Calculated properties

Compound; Symmetry; Case; Functional; Remark; Result; experiment
double perovskite Ba2CdO6Te; -; -; HSE06; -; calculated energy band gap 2.87 eV; Ba2CdO6Te (I4/m): band gap = 3.3 eV (powder, diffuse reflectance)
tetragonal barium copper oxide BaCu2O4; #128; -; r²SCAN+U; -; cell volume per atom 15.8 Å³/atom; -
tetragonal La4NiBi2 intermetallic; #122; (210) surface, no spin; PBEsol; -; surface energy γ 0.83 J/m2; -
SrZn12; I4/mmm; -; r2SCAN; -; cell volume per atom 15.9 Å³/atom; -
tetragonal BeCu4MgSi2Te8; #81; (101) surface; r²SCAN+rVV10; -; surface energy γ 0.52 J/m2; -
LiAlSnSiN4; I-4; interstitial H; r2SCAN; may include the filling of a band; binding energy (BE) of one additional H atom -1.94 eV; -
orthorhombic CaO4RaSi; #62; -; PBEsol ΔSCF, scaled to measurement; -; est. first 4f-to-5d transition energy of Ce(III) in absorption 3.33 eV; -
rhombohedral BeHN2ORe; #160; (10-17) surface; r²SCAN+rVV10; may be polar; surface energy γ 2.10 J/m2; -